First-principles data

compound & symmetry & system & experiment & method & remark & result \\
\hline
monoclinic ordered Ge$_{1.5}$Si$_{1.5}$N$_{4}$ & Pm & -2% equibiaxial strain in (001) & - & GGA-PBE & - & longest distance from Si to its first shell of neighbours 1.768 Å; strain normal to the (001) plane 1.548 % \\
orthorhombic Ca$_{3}$AsSb & Pmm2 & - & - & LDA & - & calculated band gap 0.7 eV \\
cubic Ga$_{4}$SnCdO$_{8}$ & F-43m & - & - & GFN1-xTB (tight binding) & - & volume 12 Å³/atom \\
Ga3Al3NAs5 & Pm & - & - & GFN1-xTB (tight binding) & - & volume 21 Å³/atom \\
ZrHfP$_{2}$I$_{2}$ & - & two-dimensional (2D) nanosheet & - & PET-OMat-S (machine-learned potential) & without LO-TO splitting & top optical phonon 310 cm-1 \\
ilmenite-type SnMnO$_{3}$ & - & under 12 GPa pressure & - & PBE0 & - & largest spin moment on one atom 4.550 μB \\
monoclinic MoVGe$_{4}$ & P2$_{1}$/m & uniaxial strain ∥ [100]: -3% & - & LDA & - & density of states within about 0.4 eV of the Fermi level 0.441 states/eV per atom \\
orthorhombic BAl$_{3}$As$_{3}$Sb & Ima2 & - & - & SevenNet-0 (machine-learned potential) & - & energy of formation -0.2 eV/atom \\
orthorhombic PtSi & Pnma & - & volume 14.79 Å³/atom (diffraction) & LDA & - & volume 15 Å³/atom \\
tetragonal Bi$_{4}$MoFeCa$_{2}$ & P-4m2 & under 4.5 GPa pressure & - & GGA-PBEsol & - & net moment 0.3 μB/atom \\
hexagonal Nb$_{3}$Au$_{2}$S$_{6}$Te & P-62m & - & - & LDA & - & energy of formation -1.0 eV/atom \\
cubic NbSTe & F-43m & - & - & r²SCAN & - & density of states within about 0.4 eV of the Fermi level 0.662 states/eV per atom \\
HT-clinoenstatite MgSiO$_{3}$ & - & uniaxial strain ∥ [001]: +1% & unstrained MgSiO3 (enstatite, Pbca): band gap 8.8 eV (300 K, normal-incidence specular reflectance) & PBE+D3 & - & calculated band gap 4.4 eV \\
hexagonal CdSe & - & - & bulk modulus 53 GPa & GGA-PBE & - & bulk modulus 45 GPa \\
zinc-blende HfC & F-43m & at 4 GPa & - & LDA & - & volume 15 Å³/atom \\
NbW3S8 & Cm & -1% uniaxial strain along [010] & - & LAK & - & density of states within about 0.4 eV of the Fermi level 0.277 states/eV per atom \\
rhombohedral AlCu$_{2}$Ru & R-3m & - & - & GGA-PBE & - & volume 13 Å³/atom \\
PbSn3O8 & Cmmm & - & - & revPBE & without LO-TO splitting & top optical phonon 653 cm-1 \\
GeBiSbTe4 & I-4m2 & - & - & r²SCAN & - & density 6.583 g/cm³; mean distance to the nearest neighbour 3.026 Å; lattice constant a 6.142 Å; lattice constant c 12.22 Å; mean distance from the Ge site to its 6 nearest neighbours 3.036 Å \\
tetragonal V$_{2}$InAgO$_{6}$ & P4/mmm & - & - & PBE+U & - & calculated band gap 0.0 eV \\
rhombohedral ZrSc$_{2}$BaO$_{6}$ & R32 & - & - & GGA-PBE & - & mean electron mass 0.68 m_e \\
monoclinic GaSc$_{2}$N$_{3}$ & C2/m & uniaxial strain ∥ [100]: -3% & - & GGA-PBE & doubtful & mean electron mass 0.36 m_e \\
hexagonal In$_{3}$Ag$_{3}$Mg$_{2}$ & P-6m2 & - & - & GGA-PBE & - & lattice constant a 6.353 Å; lattice constant c 4.764 Å; density 7.146 g/cm³; mean distance to the nearest neighbour 2.992 Å; shortest distance from Mg to its first shell of neighbours 2.963 Å; longest distance from Mg to its first shell of neighbours 3.177 Å \\
orthorhombic ordered NiGe$_{0.5}$Si$_{0.5}$ & Pmm2 & uniaxial strain ∥ [001]: +0.8% & - & LDA & - & density of states within about 0.2 eV of the Fermi level 0.313 states/eV per atom; mean Fermi velocity 5.928 10⁵ m/s \\